How well do first-principles methods describe Ni2In-type Mn2Sn?

Net moment. Calculations give 2.012 μB/atom with RPBE, 1.938 μB/atom with revPBE, 2.002 μB/atom with PBE, 1.772 μB/atom with LDA, 1.946 μB/atom with PBEsol and 2.03 μB/atom with revTPSS. Experiment gives 0.9 μB (saturation moment per atom).

Lattice constant a. Calculations give 4.495 Å with PBE and 4.425 Å with PBEsol. Measurements give 4.351 Å (filled NiAs (B8) type, Sn-saturated at 450 C, off-stoichiometric, X-ray diffraction), 4.385 Å (filled NiAs (B8) type, Mn-saturated at 475 C, X-ray diffraction) and 4.39 Å (B8).

Lattice constant c. Calculations give 5.369 Å with PBEsol. Measurements give 5.497 Å (filled NiAs (B8) type, Sn-saturated at 450 C, off-stoichiometric, X-ray diffraction), 5.486 Å (Ni2In type) and 5.46 Å (B8).

Volume. Calculations give 15.18 Å³/atom with PBEsol, 16.11 Å³/atom with SevenNet-l3i5 (machine-learned potential), 16.04 Å³/atom with PET-OMat-S (machine-learned potential) and 15.37 Å³/atom with revTPSS. Experiment gives 15.23 Å³/atom (diffraction).